Within DFT-PBE, Sn₂C₃Si₇ (space group #8) is found to have a formation energy of 0.4 eV atom⁻¹.

Within DFT-PBEsol, a (001)-oriented surface of Ru₂Ti (space group #141) (17.6 Å thick) is found to have a nearest-neighbor distance averaged over all atoms of 2.616 angstrom, a film thickness (nucleus to nucleus) of 15.61 angstrom and a shortest interatomic distance d_min of 2.570 angstrom.

Within DFT-PBEsol, Al_Si (site 2 of 4) in PbSi₂Ge₃ (space group #8) (x_Al = 12.5%) is found to have a D(E) averaged from about 0.4 eV below to about 0.4 eV above E_F of 0.146 states/eV per atom.

CuPt-ordered AlGaAs2 (space group R3m) was studied in PET-OMAD-S (machine-learned potential), where its mean atomic volume equals 23 Å^3/atom.

Within DFT-PBEsol, FeMnNaAs₂ (space group #67) is found to have a formation energy of -0.2 eV atom⁻¹.

Within DFT-PBE, a (100)-oriented surface of ReTa (space group #65) (6.3 Å thick) (remark: doubtful: it includes the strain energy of another functional's geometry) is found to have a surface formation energy of 3.4 J m-2.

Within DFT-PBEsol, rock-salt RbH (space group Fm-3m) is found to have a mean atomic volume of 26 Å^3/atom. In the lab, RbH (Fm-3m) shows a volume of 27.35 Å³/atom (298 K, diffraction).

SnAl₂CdSb₄ (space group #8) was studied in PET-MAD-S 1.6 (machine-learned potential), where its formation energy equals -0.2 eV atom⁻¹.

A (001)-oriented surface of NiMgTe₄ (space group #14) (10.0 Å thick) was studied in DFT-PBEsol, where its surface formation energy equals 0.3 J m-2.

Within rev-vdW-DF2, a 2D sheet of GaS (space group #166) (3 ML) is found to have an IP of 6.0 eV. In the lab, GaS (P63/mmc) shows an ionisation energy of 6.5 eV (ultraviolet photoemission in ultrahigh vacuum).

Ru₄Mn₈Si₃Ge (space group #215) was studied in DFT-PBEsol (remark: doubtful), where its D(E) averaged from about 0.4 eV below to about 0.4 eV above E_F equals 0.483 states/eV per atom, its largest on-site spin moment equals 2.529 μ_B and its enthalpy of mixing ΔH_mix from the F-43m end members Mn₂RuSi and Mn₂RuGe equals 1.643 meV per atom.

Within DFT-PBEsol, a (010)-oriented surface of Ni₄GeSi (space group #31) (15.0 Å thick) is found to have a surface formation energy of 2.2 J m-2.

A (11-20)-oriented surface of AlInPSb (space group #160) (8.5 Å thick) was studied in DFT-PBE, where its calculated band gap E_g equals 0.9 eV.

A neutral O interstitial in Na4BaS2Br2 (space group P4/mmm) (36-atom cell) was studied in HSE06@PBE, where its calculated largest spacing between adjacent energy levels near the Fermi level equals 3.170 eV and its calculated HOMO-LUMO energy gap ΔE_HL equals 3.170 eV.

Within DFT-PBE, Fe₂Li₂PSb (space group #99) (remark: doubtful: the average over energy may be far from the value at the Fermi level itself, and can even change the other way) is found to have a D(E) averaged from about 0.4 eV below to about 0.4 eV above E_F of 0.574 states/eV per atom.

Within DFT-r2SCAN, GaCsS₂-mC16 is found to have a mean atomic volume of 31 Å^3/atom. In experiments on it, the volume is 30.83 Å³/atom (diffraction).

Within DFT-PBE, the (100) surface of bridgmanite (MgSiO3) (space group Pnma) (9.9 Å film) (remark: doubtful: it includes the strain energy of another functional's geometry) is found to have a surface formation energy of 1.4 J m-2.

TiCdCu₂S₄ (space group #121) was studied in DFT-PBEsol, where its calculated largest spacing between adjacent energy levels near the Fermi level equals 0.669 eV and its calculated HOMO-LUMO energy gap ΔE_HL equals 0.669 eV.

Within HSE06@PBE, a 2D sheet of Sb₂SeTe₂ (space group #160) (2 ML) (remark: doubtful) is found to have an IP of 4.5 eV.

Within DFT-PBEsol, Al₃CuNiCo (space group #38) is found to have a D(E) averaged from about 0.2 eV below to about 0.2 eV above E_F of 0.441 states/eV per atom.

Within DFT-PBEsol, beta-quartz GeO₂ is found to have an average ε_∞ of 2.776, an orientationally averaged refractive index in the long-wavelength limit of 1.666 and a birefringence Δn (n_e − n_o) of 0.011. In experiments on GeO2 (P42/mnm), the electronic permittivity is 4.1 (in the basal plane). In experiments on GeO2 (hexagonal, P3121), the size of the birefringence is 0.04. In experiments on GeO2 (quartz, P3121), the refractive index is 1.735.

Within DFT (LDA), a 2D sheet of NbSTe (space group #160) (1 layer thick) is found to have a D(E) averaged from about 0.2 eV below to about 0.2 eV above E_F of 1.136 states/eV per atom.

Within DFT-PBE, a neutral Al vacancy (next to 3 Ru) in RuNiAl6 (space group P-6m2) (32-atom cell, from the pure elements) (remark: doubtful: it includes the strain energy of another functional's geometry) is found to have an energy of formation of 1.0 eV.

Within SevenNet-0 (machine-learned potential), neutral Yᵢ in hcp Y (36-atom supercell, elemental reference states) is found to have an energy of formation of 3.0 eV.